First-principles data

crystal & space group & system & experimental value & theory & remark & result \\
\hline
SnSi$_{3}$ & Pm & - & - & DFT-PBEsol & - & V/N 23.2 Å^3/atom \\
Eu2STe & P4/mmm & - & - & MACE-MPA-0 (machine-learned potential) & - & arithmetic mean of the Voigt and Reuss shear moduli 26.73 GPa; modulus of elasticity (Hill average) 66.12 GPa; C11 74.67 GPa; C12 34.76 GPa; C13 13.56 GPa; C33 103.6 GPa \\
TaTiGe$_{2}$Si$_{2}$ & C2 & - & - & vdW-DF-cx & - & E$_{form}$ -0.44 eV/atom \\
gallium telluride & - & 2D sheet, in-plane uniaxial ε = +2%, ⊥ shortest lattice translation & - & PBEsol+D3 & - & ionization energy 5.11 eV \\
Li2MnV3O8 & P63mc & - & - & MACE-MPA-0 (machine-learned potential) & - & V/N 10.9 Å^3/atom \\
MoZn$_{3}$N$_{4}$ & P2$_{1}$ & - & - & PET-OMAD-S (machine-learned potential) & - & bulk modulus 122 GPa \\
AlGa$_{2}$N$_{3}$ & P6$_{3}$mc & - & - & r²SCANh & doubtful: it includes the strain energy of another functional's geometry & E − E(P3m1 order, 33% unlike pairs) 0.187 meV atom⁻¹ \\
ZnMgSe$_{2}$ & R-3m & +2% uniaxial strain parallel to [0001] & - & WC & - & computed lowest direct bandgap 0.547 eV \\
WPCl & - & 2D sheet, both in-plane lattice constants changed by +2% & - & DFT-PBE & doubtful & conduction band minimum below the vacuum level 5.50 eV \\
cobalt chloride & - & 2D sheet, uniaxial strain ε$_{xx}$ = -0.75%, x ∥ shortest lattice vector & - & HSE03 & - & computed bandgap energy 3.56 eV \\
Ga$_{2}$Al$_{2}$Ni$_{7}$ & P-6m2 & - & - & DFT-PBE & - & a-axis length 4.009 angstrom; lattice parameter c 9.853 angstrom; density 7.317 g cm⁻³; mean nearest-neighbour distance 2.376 angstrom; shortest center-to-vertex distance in the Ni coordination polyhedron 2.315 angstrom; longest Ni bond length in the first coordination shell 2.703 angstrom \\
TiSi$_{7}$C$_{8}$ & P3m1 & - & - & GFN1-xTB (tight binding) & - & electron effective mass 1.70 m0 \\
H$_{2}$SO$_{3}$ & P1 & - & - & vdW-DF-cx & - & electron effective mass 1.59 m0 \\
In$_{4}$P$_{3}$N & P-43m & - & - & DFT (LDA) & doubtful & density of states within about 0.2 eV of the Fermi energy 0.037 states/eV per atom \\
zinc-blende cadmium sulfide & F-43m & - & CdS (F-43m): highest zone-centre phonon = 246 cm⁻¹ (film, 4.1 nm, 100 K, in situ resonant Raman) & MS2 & without LO-TO splitting & highest phonon wavenumber at q = 0 (without LO–TO splitting) 230 1/cm \\
HfAl$_{2}$SrO$_{6}$ & Imm2 & - & - & DFT-PBEsol & - & electron effective mass 1.11 m0 \\
In3Ga2P3As2 & R3m & - & - & SevenNet-0 (machine-learned potential) & - & V/N 25.3 Å^3/atom \\
MnCuSb & I-4m2 & -1% uniaxial strain parallel to [110] & - & DFT-PBE & - & a-axis length 4.307 angstrom; lattice parameter c 6.083 angstrom; density 7.073 g cm⁻³; mean nearest-neighbour distance 2.636 angstrom; shortest center-to-vertex distance in the Sb coordination polyhedron 2.636 angstrom; longest Sb bond length in the first coordination shell 2.636 angstrom \\
GaIn2NAs2 & I-4m2 & - & - & DFT-PBE & doubtful & C44 40.56 GPa; VRH Poisson's ratio 0.298; empirical-model Hv 4.850 GPa; longitudinal wave velocity of the polycrystalline aggregate 4.436 km s⁻¹; speed of sound (shear waves, polycrystal) 2.381 km s⁻¹; Debye temperature from elastic constants 279.8 K \\
ZnCaO$_{2}$ & P-4m2 & - & - & r²SCAN+rVV10 & - & electron effective mass 0.29 m0 \\
FeNdNi4 & #187 & -3.6% strain applied along the [0001] axis & unstrained FeNdNi4 (alloy, P6/mmm): saturation moment per atom = 1.217 μB (4.2 K, magnetization) & DFT-PBEsol & - & net magnetic moment μ 1.12 Bohr magnetons per atom \\
monoclinic aluminum niobate & - & +1.2% uniaxial strain parallel to [100] & - & DFT-PBEsol & - & energy difference ΔE with respect to the unstrained lattice 1.056 meV atom⁻¹; stress along the uniaxial loading direction (positive for tension) 2.605 GPa \\
Si$_{2}$GeSn & Cm & - & - & DFT (LDA) & - & density of states within about 0.4 eV of the Fermi energy 0.115 states/eV per atom \\
monoclinic nickel tungstate & - & - & - & DFT (r2SCAN) & - & net magnetic moment μ 0.33 Bohr magnetons per atom \\